First-principles data

When a cadmium atom occupying a magnesium lattice site (Cd<sub>Mg</sub>) in Mg-Pt compound MgPt<sub>3</sub> [Cmmm, orthorhombic] (1 in 8) is calculated with OFR2, the density of electronic states g(E) within roughly 0.4 eV on either side of the Fermi level is 0.672 states/eV per atom.

When a neutral nickel self-interstitial (Ni<sub>i</sub>) in Ni-Ga compound Ni<sub>3</sub>Ga<sub>7</sub> [Im-3m, cubic] (40-atom cell) is calculated with HSE12s, the density of electronic states g(E) within roughly 0.4 eV on either side of the Fermi level is 0.203 states/eV per atom.

We ran MVS on Heusler TiCo<sub>2</sub>Al [Fm-3m, cubic] and found that its density of electronic states g(E) within roughly 0.4 eV on either side of the Fermi level is 0.438 states/eV per atom, its spin polarisation near the Fermi level is 55.19 % and its largest atomic spin magnetic moment is 0.761 Bohr magnetons. Measurements on TiCo2Al (Fm-3m) find an ordered moment of 0.35 μB (for Co).

When the Y-Pd-Pt-Ag compound Y<sub>6</sub>PdPtAg<sub>4</sub> [I4/mmm, tetragonal] is calculated with PBEsol, the density of electronic states g(E) within roughly 0.4 eV on either side of the Fermi level is 0.741 states/eV per atom and the alloy formation enthalpy from the P4/mmm parent compounds Y<sub>3</sub>PtAg<sub>2</sub> and Y<sub>3</sub>PdAg<sub>2</sub> is -2.895 meV per atom.

When ordered Ta<sub>5</sub>Mo<sub>0.5</sub>W<sub>0.5</sub>Co<sub>4</sub> [I4/mmm, tetragonal] is calculated with r2SCAN, the density of electronic states g(E) within roughly 0.4 eV on either side of the Fermi level is 1.085 states/eV per atom and the alloy formation enthalpy from the P4/mmm parent compounds Ta<sub>5</sub>MoCo<sub>4</sub> and Ta<sub>5</sub>WCo<sub>4</sub> is 0.064 meV per atom.

When Ti substituting for Y (17-fold site) in YSi3 [I4/mmm] (1 in 8) is calculated with PBEsol, the density of electronic states g(E) within roughly 0.4 eV on either side of the Fermi level is 0.415 states/eV per atom.

We ran r2SCAN on TiO [P-62m] and found that its density of electronic states g(E) within roughly 0.4 eV on either side of the Fermi level is 0.168 states/eV per atom.

When the Mo-Pt-Ag compound Mo<sub>4</sub>Pt<sub>3</sub>Ag [Cmm2, orthorhombic] is calculated with r2SCAN+SOC, the density of electronic states g(E) within roughly 0.4 eV on either side of the Fermi level is 0.640 states/eV per atom.

When the La-Pt compound La<sub>4</sub>Pt [I4/m, tetragonal] is calculated with SOGGA, the density of electronic states g(E) within roughly 0.4 eV on either side of the Fermi level is 1.227 states/eV per atom.

When Au substituting for Zn in La4Ag3Zn [P4/mmm] (1 in 4) is calculated with r2SCAN, the density of electronic states g(E) within roughly 0.4 eV on either side of the Fermi level is 0.974 states/eV per atom.

When a neutral silicon monovacancy (V<sub>Si</sub>) in Ti<sub>3</sub>Cr<sub>2</sub>Si<sub>3</sub> (titanium chromium silicide) [P6<sub>3</sub>/mcm, hexagonal] (32-atom cell) is calculated with r2SCAN+rVV10 (remark: doubtful: the average over energy may be far from the value at the Fermi level itself, and can even change the other way), the density of electronic states g(E) within roughly 0.4 eV on either side of the Fermi level is 0.675 states/eV per atom.

When NiCu5 [Amm2] is calculated with HISS, the density of electronic states g(E) within roughly 0.4 eV on either side of the Fermi level is 0.246 states/eV per atom.

When HfCo<sub>4</sub>As<sub>2</sub> (hafnium cobalt arsenide) [P4<sub>2</sub>/mnm, tetragonal] is calculated with HISS, the density of electronic states g(E) within roughly 0.4 eV on either side of the Fermi level is 0.174 states/eV per atom, the spin polarisation near the Fermi level is 4.83 % and the largest atomic spin magnetic moment is 1.769 Bohr magnetons.

We ran PBEsol on a cobalt atom occupying a rhodium lattice site (Co<sub>Rh</sub>) in Al2 Ga1 Hf3 Pd1 Rh2 [Cm, monoclinic] (1 in 6) and found that its density of electronic states g(E) within roughly 0.4 eV on either side of the Fermi level is 0.478 states/eV per atom.

We ran r2SCAN+SOC on a neutral Sc vacancy in Sc2IrCu [Fm-3m] (32-atom cell) and found that its density of electronic states g(E) within roughly 0.4 eV on either side of the Fermi level is 0.552 states/eV per atom.

We ran PBEsol on a tantalum atom occupying a niobium lattice site (Ta<sub>Nb</sub>) in Ti-Nb-Co-Al compound TiNbCo<sub>4</sub>Al<sub>2</sub> [P-4m2, tetragonal] (1 in 4) and found that its density of electronic states g(E) within roughly 0.4 eV on either side of the Fermi level is 0.823 states/eV per atom.

When a neutral zirconium self-interstitial (Zr<sub>i</sub>) in HfZr<sub>2</sub>O (hafnium zirconium oxide) [Pnna, orthorhombic] (32-atom cell) is calculated with HISS, the density of electronic states g(E) within roughly 0.4 eV on either side of the Fermi level is 0.384 states/eV per atom.

We ran HSE06 on ordered Hf<sub>0.5</sub>Ti<sub>0.5</sub>As<sub>0.5</sub>P<sub>0.5</sub> [P6<sub>3</sub>mc, hexagonal] and found that its density of electronic states g(E) within roughly 0.4 eV on either side of the Fermi level is 0.248 states/eV per atom.

We ran HSE06 on BaSrCd2 [R3m] and found that its density of electronic states g(E) within roughly 0.4 eV on either side of the Fermi level is 0.779 states/eV per atom.

We ran PBEsol on a neutral nitrogen monovacancy (V<sub>N</sub>) (next to 6 Hf) in ScHf<sub>3</sub>N<sub>4</sub> (scandium hafnium nitride) [Pm-3m, cubic] (32-atom cell) and found that its density of electronic states g(E) within roughly 0.4 eV on either side of the Fermi level is 0.292 states/eV per atom.

When Pd substituting for Rh in Mg3TiRh4 [P4/mmm] (1 in 16) is calculated with HSE06, the density of electronic states g(E) within roughly 0.4 eV on either side of the Fermi level is 0.285 states/eV per atom.

We ran r2SCAN on the Y-Pd-Ga-Al compound Y<sub>2</sub>Pd<sub>3</sub>Ga<sub>4</sub>Al [P-4m2, tetragonal] and found that its density of electronic states g(E) within roughly 0.4 eV on either side of the Fermi level is 0.464 states/eV per atom.

We ran TM on hexagonal Bi2IrZr6 [P-62m] and found that its density of electronic states g(E) within roughly 0.4 eV on either side of the Fermi level is 0.797 states/eV per atom.

When a carbon atom occupying a nitrogen lattice site (C<sub>N</sub>) in V<sub>3</sub>PtN (vanadium platinum nitride) [Pm-3m, cubic] (1 in 7) is calculated with PBEsol, the density of electronic states g(E) within roughly 0.4 eV on either side of the Fermi level is 0.901 states/eV per atom.